{"compound": "CdO", "space_group": "Fm-3m", "method": "HSE06", "computed Eg [eV]": 0.90, "observed": "optical gap 2.5 eV"}
{"compound": "tetragonal SrMg₂Si₂", "space_group": "I4/mmm, no. 139", "method": "HISS+SOC", "computed Eg [eV]": 0.00}
{"compound": "delafossite silver aluminium oxide", "space_group": "R3̄m, no. 166", "method": "HSE06", "computed Eg [eV]": 2.84, "observed": "band gap 3.2 eV (3-layer polytype, powder, diffuse reflectance)"}
{"compound": "trigonal tellurium (Te)", "space_group": "P3₁21, no. 152", "system": "under uniaxial strain of -1% in the [0001] direction", "method": "PBEsol+D3", "remark": "doubtful: it relaxed to a cell whose proportions differ from the given one's by over 8%", "computed Eg [eV]": 0.00, "observed": "unstrained Te (P3121): band gap 0.33 eV (298 K)"}
{"compound": "monoclinic SnPb₃F₄Br₄", "space_group": "Cm, no. 8", "system": "under uniaxial strain of +1.6% in the [010] direction", "method": "evGW0@r²SCAN", "computed Eg [eV]": 3.88}
{"compound": "trigonal CdMg₂O₃", "space_group": "P3̄m1, no. 164", "method": "HSE06", "computed Eg [eV]": 3.60}
{"compound": "trigonal ordered Ga₀.₂₅Al₀.₇₅N", "space_group": "P3m1, no. 156", "system": "under uniaxial strain of -0.75% in the [0001] direction", "method": "DSH", "computed Eg [eV]": 5.46, "observed": "Ga0.25Al0.75N (alloy, wurtzite, P63mc): band gap 5.25 eV (film, 300 K, deep-UV photoluminescence)"}
{"compound": "rhombohedral PbCaS₂", "space_group": "R3̄m, no. 166", "method": "GW (G0W0 from PBEsol)", "computed Eg [eV]": 2.51}
{"compound": "triclinic KRbI₂BrCl", "space_group": "P1, no. 1", "method": "HSE06", "computed Eg [eV]": 2.98}
{"compound": "rhombohedral Mg₂Cd₂HgTe₅", "space_group": "R3m, no. 160", "system": "-1.2% isotropic strain within the (0001) plane", "method": "HSEsol+SOC", "computed Eg [eV]": 1.03}
{"compound": "InAl2PAs2", "space_group": "Imm2", "system": "at 1 GPa", "method": "HSE06", "computed Eg [eV]": 2.19}
{"compound": "orthorhombic W₃Mo₆MnCr₂", "space_group": "Imm2, no. 44", "method": "LDA", "computed Eg [eV]": 0.00}
{"compound": "trigonal NaLiBe₂Sb₂", "space_group": "P3̄m1, no. 164", "system": "under uniaxial strain of +1.2% in the [112̄0] direction", "method": "HSE06", "computed Eg [eV]": 1.40}
{"compound": "C15 ZrCr₂", "method": "PBEsol", "computed Eg [eV]": 0.00}
{"compound": "tetragonal Ga₃B₄P₇", "space_group": "I4̄m2, no. 119", "method": "HSE06", "computed Eg [eV]": 1.11}
{"compound": "monoclinic Hf₂PtS₄Se₂", "space_group": "C2/m, no. 12", "method": "HSE06+D3(BJ)", "computed Eg [eV]": 0.90}